Crystal; Space group; expt.; Theory; Remark; Result
CsCl-type ErAu; -; volume = 22.08 Å³/atom (diffraction); BLYP; -; mean atomic volume 23.8 Å^3/atom
CsErZnTe3; #63; band gap = 2.12 eV (approximate value); HSE06 hybrid DFT; 4f levels left out; theoretical min. direct gap 2.16 eV
YPtSb; F-43m; band gap = 0.16 eV (high-temperature resistivity); vdW-DF-cx; -; theoretical bandgap 0.26 eV
C15 GdFe2; #227; -; r2SCAN0; -; mean atomic volume 18.3 Å^3/atom